Calculated properties

PET-MAD-S 1.6 (machine-learned potential) predicts that BaLuTe2F (P4/mmm) has a volume of 30.5 Å³ per atom.
revTPSS predicts that SnGeSi8 (Imm2, orthorhombic) has a volume of 21.7 Å³ per atom.
MACE-MPA-0 (machine-learned potential) gives ZrRu3N4 (Cmmm, orthorhombic) a volume of 10.5 Å³ per atom.
SG4 gives β-molybdenum digermanide ((100)-plane biaxial strain: +2.4%) a volume of 15.3 Å³ per atom. Experiment gives unstrained MoGe2 (Pnma) a volume of 15.65 Å³/atom (diffraction).
DFT-r2SCAN predicts that Ti3NbC2N2 (R-3m, rhombohedral) (at p = 9 GPa) has a volume of 9.8 Å³ per atom.
PET-OMAD-S (machine-learned potential) predicts that Ta3V3N10 (Amm2) (+0.5% biaxial strain in the (001) plane) has a volume of 11.7 Å³ per atom.
MS1 predicts that SrPbH2O2ClBr (P3m1, trigonal) (-0.8% axial strain in the [11-20] direction) has a volume of 19.8 Å³ per atom.
AM05 predicts that TaC (P-62m) has a volume of 11.8 Å³ per atom. As measured, TaC (Fm-3m) has a volume of 11.04 Å³/atom (diffraction).